Calculated properties

We ran HSE06 on orthorhombic TeI₃Cl [Pmn2₁] and found that its theoretical bandgap energy is 1.6 eV.

Experiment gives Zn3InGaO6 (amorphous) an optical gap of 2.95 eV (298 K, nominal target composition, film Zn content differs, Tauc plot). When Zn3InGaO6 [R3m] is calculated with HSE06, the theoretical bandgap energy is 2.8 eV.

When trigonal Cu₇Te₄ [P3̄m1] is calculated with HSE06, the theoretical bandgap energy is 0.0 eV.

When rhombohedral SrBaO₂ [R3̄m] is calculated with HSE06, the theoretical bandgap energy is 4.0 eV.

When orthorhombic Nd₃NSe₃ [Pnma] is calculated with HSE06 (remark: 4f levels left out), the theoretical bandgap energy is 1.7 eV.

When triclinic Sr₂Li₂Si₅O₁₃ [P1̄] is calculated with DD-r²SCANH with spin-orbit coupling, the theoretical bandgap energy is 8.7 eV.

We ran r²SCAN+rVV10 on anorthite (Al₂CaSi₂O₈) [P1̄] and found that its theoretical bandgap energy is 5.6 eV.

We ran r²SCAN+U on V2SiO4 [Fd-3m] and found that its theoretical bandgap energy is 2.4 eV.

When tetragonal Ga₂CS [I4̄2d] is calculated with r2SCAN, the theoretical bandgap energy is 2.0 eV.

When cubic Fe₂₁W₂B₆ [Fm3̄m] is calculated with r2SCAN, the theoretical bandgap energy is 0.0 eV.

Experimentally, AlGa2N3 (alloy, P63mc) has a band gap of 4.09 eV (film, photoluminescence peak). When orthorhombic AlGa₂N₃ [Cmc2₁] is calculated with G0W0 with spin-orbit coupling, the theoretical bandgap energy is 4.4 eV.

We ran GW (G₀W₀@r²SCAN) on double perovskite NbScBa₂O₆ (start: r²SCAN) and found that its theoretical bandgap energy is 4.6 eV.

We ran HSE06 on monoclinic SbO₃H [P2₁/c] and found that its theoretical bandgap energy is 3.9 eV.

We ran HSE06 on trigonal InBiTe [P3̄m1] and found that its theoretical bandgap energy is 0.0 eV.

Experiment gives GeO2 (P42/mnm) a band gap of 4.68 eV (rutile, 10 K, optical absorption). We ran r²SCANh on rutile GeO2 [P42/mnm] and found that its theoretical bandgap energy is 3.7 eV.

We ran HSE06 on MgBeSn2P4 [I-4] and found that its theoretical bandgap energy is 1.9 eV.